wurtzite-stannite Cu2CdGeS4 (Pmn21), -1.6% uniaxial strain along [001] by HSE06 hybrid DFT => calculated smallest direct gap 1.811 eV, energy relative to the unstrained cell 1.550 meV/atom, uniaxial stress, positive in tension -1.816 GPa; vs measured: unstrained Cu2CdGeS4 (orthorhombic wurtzite-like, Pmn21): band gap 2.05 eV (quoted from earlier experiment)